formula & symmetry & case & method & volume per atom [A^3/atom] & expt. \\
\hline
LaSiGe & I-4m2 & 1 + 1 superlattice & DFT-PBE & 23 & - \\
orthorhombic SnPbCSi & #25 & 3/3 SL & PET-OMAD-S (machine-learned potential) & 22 & - \\
hexagonal YAgMg & #194 & - & DFT-PBE & 23 & YAgMg (P-62m): volume = 23.37 Å³/atom (diffraction) \\
CuNiInSb & P21 & 2 + 2 superlattice & DFT-PBE & 18 & - \\
monoclinic Hf2CN & #12 & - & PET-MAD-S 1.6 (machine-learned potential) & 12 & - \\
orthorhombic Ti2SiGe & #47 & - & DFT (LDA) & 15 & - \\
trigonal InGaPAs & #156 & - & DFT-PBE & 25 & - \\
monoclinic Ag2InSn & #10 & 1/1 SL & DFT-r2SCAN & 21 & - \\
Cu2RhNiAl4 & Pmm2 & - & PET-OMat-S (machine-learned potential) & 13 & - \\
monoclinic Sn2Si3Ge3 & #6 & 1/1 SL & DFT-PBE & 25 & - \\
MnP-type PdGe & - & - & DFT-r2SCAN & 16 & volume = 15.75 Å³/atom (diffraction) \\
MoWGe2Si2 & P4mm & 1 + 1 superlattice & DFT-PBE & 15 & - \\
orthorhombic Zn2SeTe & #31 & - & optB88-vdW & 27 & - \\
ZnCdHg2S2Te2 & P3m1 & 1 + 1 superlattice & Stillinger-Weber (force field) & 28 & - \\
tetragonal AlAsS2Se2 & #81 & - & PET-MAD-S 1.6+D3(BJ) (machine-learned potential) & 27 & - \\
tetragonal LaNi2Ge2 & #139 & - & vdW-DF-C09 & 17 & - \\